Computed values

DFT-PBEsol predicts that CoCdSe2 (#160) has a V/N of 22.8 Å³/atom.
DFT-PBEsol gives Ni2SiO4 spinel (AFM stacking of FM (001) layers) a V/N of 9.2 Å³/atom. In experiments on Ni2SiO4 (Fd-3m), the volume is 9.30 Å³/atom (296 K, diffraction).
CHGNet 0.3.0 (machine-learned potential) predicts that TiHfSi2 (#26) (+1.2% uniaxial deformation along [100]) has a V/N of 16.2 Å³/atom.
DFT-PBE gives Ru2CaSrO6 (#38) a V/N of 12.0 Å³/atom.
DFT-PBEsol predicts that CuAl (#221) has a V/N of 12.9 Å³/atom. In the lab, CuAl (C2/m) shows a volume of 14.03 Å³/atom (diffraction).
PBE+D3(BJ) gives AgCuAu2Sn2 (Immm) (+1.5% uniaxial strain along [001]) a V/N of 19.3 Å³/atom.
PBE+D3(BJ) gives Cd2SeTe (#156) a V/N of 32.0 Å³/atom.
MACE-MPA-0 (machine-learned potential) gives TiSnPt2S8 (C2/m) (+1.2% biaxial strain in the (001) plane) a V/N of 21.7 Å³/atom.
PET-OMat-S (machine-learned potential) predicts that CdCo3O4 (Pm-3m) (remark: not the ground state) has a V/N of 11.1 Å³/atom.
DFT-PBE predicts that Ag2ZnSnTe4 (I-42m) (-1.5% uniaxial strain along [001]) has a V/N of 33.5 Å³/atom.
DFT-r2SCAN gives ZrNbN2 (P-6m2) (+3% biaxial strain in the (0001) plane) a V/N of 11.8 Å³/atom.
MACE-MPA-0 (machine-learned potential) predicts that KNbO3 (Amm2) has a V/N of 13.7 Å³/atom. In experiments on KNbO3 (Amm2), the volume is 12.94 Å³/atom (diffraction).
DFT-PBEsol predicts that Sc2LuLaO6 (#164) has a V/N of 13.9 Å³/atom.
rev-vdW-DF2 gives Ga3B3N5P (#156) a V/N of 9.9 Å³/atom.
LAK gives BaSrZrHfO6 (F-43m) a V/N of 14.7 Å³/atom.
DFT-PBEsol gives NbTi2CN2 (#164) ((0001) plane strained biaxially by -4.5%) a V/N of 9.4 Å³/atom.
Stillinger-Weber (force field) predicts that HgZnSTe (Pmm2) (+1.6% biaxial strain in the (001) plane) has a V/N of 26.7 Å³/atom.
r2SCAN+D3(BJ) predicts that In8TeS3Se4 (#156) (-1% uniaxial deformation along [1-100]) has a V/N of 29.0 Å³/atom.
DFT-PBE predicts that GaCuAg (#107) has a V/N of 15.4 Å³/atom.
MACE-MPA-0 (machine-learned potential) predicts that gamma-Nb4N3 ((001) plane strained biaxially by +1%) has a V/N of 12.2 Å³/atom.
DFT (LDA) predicts that ScGe2SbTe5 (#156) has a V/N of 27.8 Å³/atom.
DFT-r2SCAN gives SnGeO4 (#113) a V/N of 10.7 Å³/atom.
DFT-r2SCAN predicts that Zr2LaNaO6 (#123) has a V/N of 13.9 Å³/atom.
Stillinger-Weber (force field) predicts that zinc blende HgSe ((001) plane strained biaxially by +3%) has a V/N of 28.8 Å³/atom. As measured, unstrained HgSe (F-43m) has a volume of 27.98 Å³/atom (diffraction).